Calculated properties

## LiIrAl2 (Fm-3m)
DFT (LDA) results
mean atomic volume: 13.2 Å³/atom
measured: volume 13.54 Å³/atom (diffraction)

## PtCuAl (No. 156)
PET-OMat-S (machine-learned potential) results
remark: without LO-TO splitting
ω_max(Γ): 333 cm-1